DFT results

[AM05] NiPdLa2Sb2 [No. 187]: electronic DOS in a window of about ±0.2 eV centered on the Fermi energy = 0.575 states/eV per atom
[PBEsol] GaAlAu4 [No. 26]: formation energy = -0.3 eV atom⁻¹
[PBEsol] elemental magnesium [No. 139]: electronic DOS in a window of about ±0.2 eV centered on the Fermi energy = 0.432 states/eV per atom, avg. Fermi velocity v_F = 10.43 10⁵ m/s, elastic tensor component C11 = 31.50 GPa, elastic tensor component C12 = 41.33 GPa, elastic tensor component C13 = 35.21 GPa, elastic tensor component C33 = 49.37 GPa
[PET-OMat-S (machine-learned potential)] Pd3Cu3Sn2 [Pmmm], on the lattice of Ni3Cu3Sn2: bulk elastic modulus = 254 GPa
[HSE06] CSi5 [No. 21], +1.5% biaxial strain in the (010) plane: theoretical E_gap = 0.6 eV
[r²SCAN+D3(BJ)] hafnium pentatelluride [No. 63], -3% uniaxial strain along [100]: unit-cell parameter a = 3.871 Å, c = 13.80 Å, mass per unit volume = 6.869 g cm⁻³, mean nearest-neighbour distance = 2.873 Å, shortest bond length from Hf to its first coordination sphere = 2.920 Å, mean lateral strain ε_lat = 0.684 % [expt.: HfTe5 (Cmcm): a = 3.971, b = 14.499, c = 13.729 Å (295 K, powder diffraction, on the paper's own axes); unstrained HfTe5 (Cmcm): density = 6.806 g/cm³ (298 K, pycnometry)]
[rVV10] Cd2CoMn [No. 123] (remark: without LO-TO splitting): highest Γ-point phonon frequency = 215 cm^-1
[r2SCAN] CuNb2 [No. 194]: electronic DOS in a window of about ±0.2 eV centered on the Fermi energy = 0.863 states/eV per atom